crystal & symmetry & case & method & CBM effective mass [m_e] & experiment \\
\hline
HfSeS$_2$ & No. 11 & carriers: electrons & HSE06 with spin-orbit coupling where it matters, over all directions & 0.35 & - \\
orthorhombic GeS & Pnma & - & HSE06 with spin-orbit coupling where it matters, over all directions & 0.22 & - \\
Hg$_6$CdAs$_4$Br$_6$ & No. 205 & - & r2SCAN+rVV10 & 1.66 & - \\
Ga$_2$GeTe & No. 26 & - & r2SCAN+rVV10, without spin-orbit coupling, over all directions & 0.27 & - \\
Zn$_2$InOF$_5$ & No. 4 & - & r2SCAN+rVV10, without spin-orbit coupling, over all directions & 0.39 & - \\
theta-Al$_2$O$_3$ & No. 12 & - & r2SCAN, without spin-orbit coupling, over all directions & 0.40 & - \\
In$_4$O$_5$(NO$_3$)$_2$ & No. 15 & carriers: electrons & HSE06 with spin-orbit coupling where it matters & 0.47 & - \\
TmTh$_2$Pt$_2$AgSn$_3$ & No. 156 & - & r2SCAN, without spin-orbit coupling, over all directions & 0.44 & - \\
Zn4In2As3I5 & Cmm2 & - & HSE06 with spin-orbit coupling where it matters & 0.19 & - \\
NiHf3Se6 & P63cm & - & r2SCAN+rVV10, without spin-orbit coupling, over all directions & 0.77 & - \\
AlTa$_8$IO$_{25}$ & No. 82 & - & r2SCAN, without spin-orbit coupling, over all directions & 3.03 & - \\
ScAsSe$_2$S & No. 62 & - & HSE06 with spin-orbit coupling where it matters, over all directions & 0.65 & - \\
Tl$_2$NiMnO$_6$ & No. 146 & - & r2SCAN+U, without spin-orbit coupling, over all directions & 0.31 & - \\
ZnGa4ON4 & R3m & - & HSE06 with spin-orbit coupling where it matters, over all directions & 0.22 & - \\
BiTeCl & No. 186 & - & HSE06 with spin-orbit coupling where it matters & 0.26 & BiTeCl (P63mc): electron mass 0.2 m_e (doped, in the basal plane, Shubnikov-de Haas oscillations) \\
NiO$_2$ & No. 12 & - & r2SCAN+U+rVV10, without spin-orbit coupling, over all directions & 1.26 & - \\
SrCdO2 & R-3m & - & HSE06 with spin-orbit coupling where it matters, over all directions & 0.57 & - \\
LiCdInP2 & P-4m2 & - & HSE06 with spin-orbit coupling where it matters & 0.10 & - \\
MgBr2 & P42/mnm & - & r2SCAN, without spin-orbit coupling, over all directions & 0.31 & - \\
InAs$_7$Se$_{12}$ & No. 26 & carriers: electrons & HSE06 with spin-orbit coupling where it matters, over all directions & 0.37 & - \\
Lu$_2$Sn$_2$O$_7$ & No. 74 & - & r2SCAN, without spin-orbit coupling, over all directions & 0.33 & - \\
Tl2SrF4 & I4/mmm & - & r2SCAN, without spin-orbit coupling & 0.74 & - \\
Sr$_8$As$_5$Br & No. 82 & - & HSE06 with spin-orbit coupling where it matters, over all directions & 0.24 & - \\
CdZnInOF5 & Pna21, orthorhombic & - & r2SCAN+rVV10, without spin-orbit coupling, over all directions & 0.39 & - \\
ordered Mg$_{0.25}$Zn$_{0.75}$O & No. 31 & - & r2SCAN, without spin-orbit coupling, over all directions & 0.27 & - \\
beta-KBiSe$_2$ & - & - & HSE06 with spin-orbit coupling where it matters & 0.24 & - \\
calcium-ferrite-type CaGa2O4 & Pnma & carriers: electrons & HSE06 with spin-orbit coupling where it matters & 0.32 & - \\
In2Se3 & P63mc & - & HSE06 with spin-orbit coupling where it matters, over all directions & 0.36 & In2Se3 (phase not stated): electron mass 0.24 m_e \\
CuTeBr & No. 91 & carriers: electrons & HSE06 with spin-orbit coupling where it matters, over all directions & 0.59 & - \\
Zn$_2$Si$_{15}$P$_2$S & No. 115 & - & HSE06 with spin-orbit coupling where it matters, over all directions & 0.33 & - \\
HgZn$_2$Te$_2$I$_2$ & No. 115 & carriers: both & HSE06 with spin-orbit coupling where it matters & 0.17 & - \\
LuCl3 & R-3c & - & r2SCAN, without spin-orbit coupling, over all directions & 0.92 & - \\